DFT results

Formula  Space group  Method  Result  expt.
cobalt fluoride  P42/mnm, tetragonal  HSEsol  spin moment per Co atom 2.63 μB  ordered moment 2.57 μB (for Co, at a low temperature)
B20 CoSi  P213  vdW-DF-cx  spin moment per Co atom 0.00 μB  -
CdCl2-type cobalt(II) chloride  -  rev-vdW-DF2  spin moment per Co atom 2.48 μB  ordered moment 3.15 μB (for Co, 4.2 K)
cobalt antimonate  P42/mnm, tetragonal  vdW-DF3-opt2  spin moment per Co atom 2.47 μB  ordered moment 3.3 μB (for Co, give or take 0.2, extrapolated to 0 K, by neutron diffraction)
Co2FeGa  Fm-3m, cubic  DFT-PBE  spin moment per Co atom 1.22 μB; spin moment per Fe atom 2.77 μB  -
stannite-type copper cobalt tin sulfide  -  MS2  spin moment per Co atom 2.25 μB  -
Heusler Co2MnSi  Fm-3m, cubic  r2SCAN+D4  spin moment per Co atom 1.09 μB; spin moment per Mn atom 3.07 μB  ordered moment 0.75 μB (Heusler, for Co), ordered moment 3.57 μB (Heusler, for Mn)
cobalt gallate  Imma, orthorhombic  RPBE  spin moment per Co atom 2.48 μB  -
LaCoGe3  I4mm, tetragonal  revPBE  spin moment per Co atom 0.00 μB  -
cobalt bromide  P-3m1, trigonal  rev-vdW-DF2  spin moment per Co atom 2.43 μB  ordered moment 2.8 μB (for Co, neutron diffraction)
Heusler Co2TiGa  -  vdW-DF2  spin moment per Co atom 0.65 μB  -
spherocobaltite (cobalt carbonate)  -  DFT (LDA)  spin moment per Co atom 2.13 μB  -